Calculated properties

Calculations on rhombohedral GaAlO3 (space group R3c) with PBEsol yield a V/N of 9 A^3/atom.

With LDA, we obtain for tetragonal V2NbSi2 (space group P4/mbm) a V/N of 14 A^3/atom.

With vdW-DF2, we obtain for tetragonal ScCdAg2 (space group P4mm) a V/N of 22 A^3/atom.

Calculations on Ti2W (space group I4/mmm) (-1.5% biaxial strain in the (001) plane) with r2SCAN yield a V/N of 16 A^3/atom.

Calculations on cubic SrCaSn (space group F-43m) with r2SCAN yield a V/N of 39 A^3/atom. Measurements on SrCaSn (Pnma) find a volume of 35.12 Å³/atom (diffraction).

With PET-OMat-S+D3(BJ) (machine-learned potential), we obtain for monoclinic Ga3AlN2P2 (space group Cm) (+0.75% axial strain in the [010] direction) a V/N of 15 A^3/atom.

With PET-OMat-S (machine-learned potential), we obtain for tetragonal HgSb2 (space group I4_122) a V/N of 34 A^3/atom.

Calculations on trigonal Pb5SnTe6 (space group P-3m1) with HSE06 yield a V/N of 34 A^3/atom.

With r2SCAN, we obtain for Rh2CuGe (space group Fm-3m) a V/N of 13 A^3/atom.

Calculations on orthorhombic IrRh3 (space group Pmmm) with PBEsol yield a V/N of 14 A^3/atom.

Calculations on orthorhombic RhGeO4 (space group Cmmm) with LDA yield a V/N of 10 A^3/atom.

With r2SCAN, we obtain for monoclinic Au3In2GaO6 (space group C2/m) a V/N of 14 A^3/atom.